Simulation summary

## m-hafnium(IV) oxide, +1.5% [010]/[001] shear strain
HSE results
mean nearest-neighbor separation: 2.064 angstrom
shortest center-to-vertex distance in the O coordination polyhedron: 2.028 angstrom
longest O bond length in the first coordination shell: 2.249 angstrom

## Rb₃RhH₆ (Fm3̄m)
LAK results
formation energy from the elements: -0.43 eV atom⁻¹

## FeCu₂Ga₃ (P4/mmm)
LDA results
formation energy from the elements: -0.10 eV atom⁻¹

## C₃₈H₂₂ (P2₁/c), under 2 GPa pressure
HSE06+D3 results
cell volume per atom: 9.2 Å³/atom
measured: C38H22 (P21/c) at ambient pressure: volume = 10.64 Å³/atom (173 K, diffraction)

## Ca₃CdO₄ (Pmmm)
HSE results
calculated band gap E_g: 3.63 eV

## HfZr₃Ti₃Mg (P3m1)
SOGGA results
formation energy from the elements: 0.09 eV atom⁻¹

## Ag₆GeSO₈ (I4₁/amd), +1.5% [100]/[001] shear strain
HSE results
calculated band gap E_g: 0.79 eV

## RbCdCl2Br (P4/mmm), +2% uniaxial strain along [001]
HSE results
cell volume per atom: 30.8 Å³/atom